tetragonal Mg2ZnO3 in No. 139, +1% (100) biaxial strain, out-of-plane dimension fixed
functional: DFT (PBEsol)
effective mass of electrons: 0.28 mₑ

tetragonal MnZn in No. 123, spin-parallel state
functional: DFT (r2SCAN)
remark: doubtful
atomic volume: 14.3 Å3/atom
lab value: MnZn (Pm-3m): volume = 14.47 Å³/atom (diffraction)

hexagonal BaS in No. 194
functional: BEEF-vdW
single-crystal elastic constant C33: 93.91 GPa
single-crystal elastic constant C44: 20.96 GPa
ν (Hill average): 0.271
polycrystalline longitudinal sound velocity: 3.967 km s⁻¹
transverse elastic wave velocity in the polycrystal: 2.222 km s⁻¹
θ_D from the mean sound velocity: 229.2 K

rhombohedral Rb2K2ZnP2 in No. 166, +1.2% [1-100] uniaxial strain
functional: hybrid DFT (HSE06)
length of lattice vector c: 26.06 Å
density ρ: 2.414 g/cm³
average nearest-neighbor distance: 2.861 Å
minimum distance from Zn to its nearest neighbors: 2.216 Å
longest Zn–X distance (X = first-shell neighbor): 2.216 Å
average transverse strain: -0.272 %